First-principles data

At the r²SCAN+rVV10 level, Au3IrOF4 (No. 2) shows a net spin moment of 0.0 μB/atom. According to r²SCAN+rVV10, YPd3Bi3 (No. 143) has a net spin moment of 0.0 μB/atom. At the r2SCAN level, Fe4CoB3 (I4/mcm) shows a net spin moment of 1.4 μB/atom. According to r²SCAN+rVV10, VTeF (Cmmm) has a net spin moment of 0.0 μB/atom. According to r2SCAN, NaMnMoO4F (No. 15) has a net spin moment of 0.0 μB/atom. According to r2SCAN, Hf4Mn5NiSi2 (Amm2) has a net spin moment of 0.4 μB/atom. According to r²SCAN+U, Y3MnO6 (P4/mmm) (remark: the magnetic order is undecided) has a net spin moment of 0.4 μB/atom. According to r2SCAN, SrMo2O6 (No. 148) has a net spin moment of 0.0 μB/atom. According to r²SCAN+rVV10, TiMo2Te4 (No. 12) has a net spin moment of 0.0 μB/atom. According to r²SCAN+rVV10, Ag2ZnCoS3 (No. 1) (remark: the magnetic order is undecided) has a net spin moment of 0.1 μB/atom. At the r2SCAN level, Ir2Si3 (No. 11) shows a net spin moment of 0.0 μB/atom. At the r²SCAN+U level, iron sesquioxide (No. 24) shows a net spin moment of 0.5 μB/atom. As measured, Fe2O3 (γ, Fd-3m) has a saturation moment per atom of 0.49 μB (approximate). At the r²SCAN+rVV10 level, cobalt(II) telluride (No. 129) shows a net spin moment of 0.0 μB/atom. According to r2SCAN, BaMg2In2N4 (No. 88) has a net spin moment of 0.0 μB/atom. At the r2SCAN level, Ti2Mn3Al (No. 194) shows a net spin moment of 0.0 μB/atom. According to r²SCAN+U, cuprous ferrite (No. 33) has a net spin moment of 0.0 μB/atom. Experimentally, CuFeO2 (delafossite, rhombohedral, R-3m) has a saturation moment per atom of 1.25 μB (powder, in a saturating field, 8 K, pulsed-field magnetization).